Calculated properties

| Compound | Space group | System | Functional | Remark | Volume [Å³ per atom] | measured |
|---|---|---|---|---|---|---|
| stannite Cu₂CdSiTe₄ | I4̄2m, #121 | - | DFT (PBEsol) | - | 27.4 | - |
| AlAs | - | at a pressure of 2 GPa | GFN1-xTB (tight binding) | - | 21.1 | AlAs (F-43m) at ambient pressure: volume 22.67 Å³/atom (diffraction) |
| InP | - | - | DFT (PBEsol) | - | 25.4 | volume 25.41 Å³/atom (diffraction) |
| B8 AlP | - | at 2 GPa, starting from the NiAs-type structure | r2SCAN+rVV10 | - | 15.6 | - |
| HfZr₂TiO₈ | I4̄2m, #121 | -1% equibiaxial strain in (110) | MACE-MPA-0 (machine-learned potential) | - | 11.3 | - |
| Ag₂InGaO₄ | C2/m, #12 | - | r2SCAN+D3(BJ)-ATM | - | 13.2 | - |
| TaNbC₂ | Pmma, #51 | - | DFT (PBEsol) | - | 11.0 | - |
| ZrReS₄ | P6̄m2, #187 | -1% equibiaxial strain in (0001) | PBE+D3(BJ) | - | 19.0 | - |
| fluorite MgF₂ | Fm3̄m, #225 | - | DFT (PBE) | - | 10.4 | MgF2 (P42/mnm): volume 10.88 Å³/atom (diffraction) |
| Bi₂Sb₂S₃Te₃ | Cm, #8 | under uniaxial strain of +1.5% in the [010] direction | PET-MAD-S 1.6+D3(BJ) (machine-learned potential) | - | 29.7 | - |
| SnGe2S3 | P3m1 | - | DFT (r2SCAN) | doubtful: it relaxed to a cell whose proportions differ from the given one's by over 8% | 22.7 | - |
| tetragonal BiOCl | - | - | MACE-MPA-0+D3(BJ) (machine-learned potential) | - | 18.6 | volume 18.59 Å³/atom (diffraction) |
| Ta₂MoCo₉ | R3̄m, #166 | - | DFT (PBEsol) | - | 11.4 | - |
| InScN₂ | P3m1, #156 | - | WC | - | 14.7 | - |
| Hg2SSe | Cm | +1.6% biaxial strain in the (010) plane | DFT-LDA | - | 26.8 | - |
| Na₄SnO₄ | P1̄, #2 | - | DFT (PBE) | - | 15.6 | volume 15.05 Å³/atom (293 K, diffraction) |